DFT results

Calculations on tetragonal Au4CoCuSn2 (I4mm) with DFT-PBEsol yield a mass per unit volume of 14.09 g cm⁻³, a ⟨dNN⟩ of 2.724 angstrom, an a-axis lattice constant of 4.861 angstrom, a unit-cell parameter c of 11.45 angstrom, an average nearest-neighbor distance around Cu (CN = 10) of 2.803 angstrom and an average nearest-neighbor distance around Co (CN = 10) of 2.793 angstrom.
Calculations on orthorhombic GdCo4Ni (Cmmm) with DFT-PBEsol yield a mass per unit volume of 9.427 g cm⁻³, a ⟨dNN⟩ of 2.447 angstrom, an a-axis lattice constant of 4.741 angstrom, a lattice constant b of 8.616 angstrom, a unit-cell parameter c of 3.895 angstrom and an average nearest-neighbor distance around Ni (CN = 6) of 2.466 angstrom.
Calculations on a (010) slab of baddeleyite-type hafnia (thickness t = 5.2 Å) with DFT-PBE yield an IP of 3.84 eV.
With DFT-PBE, we obtain for the N_C defect (site 2 of 3) in moissanite-6H (silicon carbide) (1-in-24 replacement) (remark: doubtful) a M_tot per cell of 0.202 μB and a maximum atom-resolved spin moment of 0.008 μB.
Calculations on a (110) slab of cubic VFe2Al (Fm-3m) (thickness t = 8.0 Å) with RPBE (remark: doubtful: it includes the strain energy of another functional's geometry) yield a surface energy per unit area of 2.80 J/m².
With r2SCAN+rVV10, we obtain for rhombohedral TlGaSeTe (R3m) a calculated widest band gap in the vicinity of the Fermi level of 0.269 eV and a calculated energy separation between the highest filled and lowest empty states of 0.269 eV.
With r2SCAN+rVV10, we obtain for the S_N defect (site 6 of 8) in monoclinic GeSi5N8 (Pm) (1-in-24 replacement) (remark: doubtful) a substitutional energy of 5.41 eV.
Calculations on a (100) surface slab of Ag3Sn (thickness ≈ 7 Å) with DFT-PBEsol yield a work function φ of 4.49 eV.
With PBEsol+U, we obtain for Cu substituting for Cd in CdAl2HfO6 (P-3m1) (1 in 4) a M_tot per cell of 1 μB and a maximum atom-resolved spin moment of 0.620 μB.
With DFT-PBEsol, we obtain for rhombohedral LiGaS2 (lithium gallium sulfide) (R3m) a volume per atom of 20.0 Å³/atom. Measurements on LiGaS2 (Pna21) find a volume of 19.90 Å³/atom (diffraction).
Calculations on Cd4Hg2Se5S (P3m1) with PET-OMat-S (machine-learned potential) yield an isotropic shear modulus μ (Hill approximation) of 15.34 GPa, a Hill-averaged Young's modulus of 41.28 GPa, an elastic stiffness coefficient c11 of 70.05 GPa, an elastic stiffness coefficient c12 of 34.19 GPa, an elastic stiffness coefficient c13 of 29.44 GPa and an elastic stiffness coefficient c33 of 74.12 GPa.
Calculations on WC-type tantalum monocarbide with DFT-r2SCAN yield an average DOS within approximately ±0.4 eV of the Fermi level of 0.721 states/eV per atom and a highest phonon frequency at q = 0 for the cell used in the calculation of 537.1 cm-1.
Calculations on MgBe3O4 (Cm) with HSE06@PBE yield a calculated smallest valence-to-conduction band gap at the same k-point of 7.282 eV.
With DFT-PBE, we obtain for an ultrathin sheet of rhombohedral Bi2Te3 (bismuth(III) telluride) (R-3m) (2 monolayers) a calculated smallest valence-to-conduction band gap at the same k-point of 0.591 eV. Experimentally, bulk Bi2Te3 (R-3m) has a smallest direct gap of 0.18 eV.
Calculations on HfZrTi2O8 (C222) with DFT-PBE (remark: doubtful: it includes the strain energy of another functional's geometry) yield a formation energy referenced to the C222 phases of HfTi3O8 and HfZr3O8 of 15.51 meV atom⁻¹.
Calculations on a (100) slab of orthorhombic HInO2 (Pmn2_1) (thickness t = 11.7 Å) with DFT (LDA) yield an IP of 6.70 eV.